Crystal, Symmetry, Method, Remark, ΔE_f [eV atom⁻¹], observed
monoclinic HfRuSi₂Zr, C2/m, DFT-LDA, doubtful: it includes the strain energy of another functional's geometry, -0.9, -
orthorhombic GeS₂, Fdd2, HSE06 hybrid DFT, doubtful: it relaxed to a cell whose proportions differ from the given one's by over 8%, -0.4, "GeS2 (P21/c): formation enthalpy -125 kJ/mol (at 298 K, by fluorine bomb calorimetry)"
tetragonal CoMn₄Ti₅, P4/mmm, BLYP, doubtful: it includes the strain energy of another functional's geometry, -0.3, -
monoclinic Bi₂CaO₄, C2/m, HSE06 hybrid DFT, -, -1.7, -